DFT results

When the neutral Va_S defect (next to 1 P) in a sheet of Mn2PAsS6 (30-atom supercell, referenced to the pure elements) is calculated with PET-OMat-S (machine-learned potential), the formation energy is 1.0 eV. We ran rVV10 on Cl substituting for S (site 2 of 4) in W3MoS8 (P-6m2) (1 in 24) (remark: doubtful) and found that its theoretical widest gap near the Fermi level is 0.477 eV. Measurements on Mo0.25W0.75S2 (alloy, P63/mmc) find an optical gap of 1.9 eV (1 layer, reflectance contrast at room temperature). We ran DFT-PBEsol on Cd2Zn2SnGeO8 (Pmm2) and found that its mean distance from Ge to its 6 nearest neighbours is 1.984 Å. When the Ge_Ga defect (site 7 of 7) in Ga7As3Sb4 (Cm, No. 8) (3.57% Ge-doped) is calculated with DFT (LDA), the theoretical gap between filled and empty levels is 0.000 eV. When the (11-20) surface of GaAlN2 (P3m1) (6.3 Å film) is calculated with r2SCAN+D3(BJ), the electron affinity is 3.4 eV. When Ti substituting for Ta in TaIrO4 (Pmn21) (1 in 4) is calculated with DFT-r2SCAN, the substitution energy is -1.6 eV. When In3Al2AsP4 (Cm, No. 8) is calculated with GFN1-xTB (tight binding), the shear modulus (Hill average) is 27.57 GPa, the Young's modulus (Hill average) is 72.55 GPa, the highest zone-centre vibration of the computed cell is 424.5 cm⁻¹, the Poisson's ratio (Hill average) is 0.316, the Vickers hardness (empirical estimate) is 4.163 GPa and the longitudinal speed of sound in a polycrystal is 4.982 km/s. We ran DFT-PBE on a (100)-cut slab of TiAl3 (~10 Å thick, outermost Al replaced by Ag) and found that its mean distance to the nearest neighbour is 2.727 Å, its height between the outermost atoms is 7.997 Å and its distance from a replaced site to the nearest atom of the rest of the film is 2.768 Å. When the neutral Cu_i defect in In3GaAs2Sb2 (Pm, No. 6) (32-atom supercell) is calculated with DFT-r2SCAN, the density of states within about 0.4 eV of the Fermi level is 0.355 states/eV per atom. When the (0001) surface of alpha-quartz SiO2 (film thickness 10.9 Å) is calculated with r2SCAN+rVV10 (remark: doubtful: it includes the strain energy of another functional's geometry), the surface energy is 2.7 J/m2. Experimentally, SiO2 (quartz, P3121) has a mean surface energy of 0.78 J/m² (powder). When Rb2TeS (P3) is calculated with DFT-PBE, the theoretical widest gap near the Fermi level is 0.959 eV and the theoretical gap between filled and empty levels is 0.959 eV. We ran DFT-PBEsol on the neutral Va_In defect (site 1 of 2) in defect chalcopyrite HgIn2Te4 (35-atom supercell, referenced to the pure elements) and found that its formation energy is 2.5 eV. We ran DFT-PBEsol on the P_Te defect in Hg4Te3S (P-43m, No. 215) (1 in every 12 substituted) and found that its substitution energy is 0.8 eV. We ran revTPSS on the (110) surface of rock-salt CaSe (film thickness 10.5 Å) and found that its electron affinity is 2.4 eV. Experiment gives CaSe (Fm-3m) an electron affinity of 2.32 eV (temperature dependence of conductivity and thermionic emission). We ran DFT-PBEsol on the neutral Va_N defect (next to 3 Ga and 1 Si) in ZnGa6SiN8 (P-42m, No. 111) (32-atom supercell) and found that its mean outward shift of the defect site's first shell of neighbours is -0.050 Å and its largest shift of a host atom is 0.198 Å. We ran DFT-PBEsol on the (11-20) surface of HfNiSi4 (R-3m, No. 166) (film thickness 3.7 Å) and found that its surface energy is 1.6 J/m2. We ran PBE+D3 on the (100) surface of Bi2O2S (I4/mmm, No. 139) (film thickness 5.7 Å) and found that its work function is 4.5 eV. When the (001) surface of CoSbS (P213, No. 198) (film thickness 8.6 Å) is calculated with DFT (LDA) (remark: doubtful: it includes the strain energy of another functional's geometry), the surface energy is 1.3 J/m2. We ran PET-OMat-S (machine-learned potential) on the neutral Va_Te defect in rock-salt SnTe (Fm-3m, No. 225) (Te-rich limit, 32-atom supercell) and found that its formation energy is 1.8 eV. When the neutral Va_In defect in InAlPSb (R3m, No. 160) (28-atom supercell) is calculated with DFT-r2SCAN (remark: doubtful: the moment doesn't fit the electron count, so bands are partly filled on this k-mesh), the net spin moment of the cell is 1.75 μB and the largest spin moment on one atom is 0.270 μB. We ran DFT-PBE on a (111)-cut slab of CaCl2 (~8 Å thick, outermost Cl replaced by I) and found that its electron affinity is 3.0 eV. We ran revPBE on Ga2Al2PNSb2 (P2, No. 3) and found that its density of states within about 0.4 eV of the Fermi level is 0.229 states/eV per atom. When the neutral Va_N defect (site 3 of 4) in GeSi2N4 (R3m, No. 160) (28-atom supercell, referenced to the pure elements) is calculated with PET-OMAD-S (machine-learned potential), the formation energy is 4.4 eV. When BN (F-43m, No. 216) is calculated with PBE0, the theoretical band gap is 6.5 eV. In the lab, it shows a band gap of 6.2 eV (zinc blende, soft x-ray emission spectroscopy).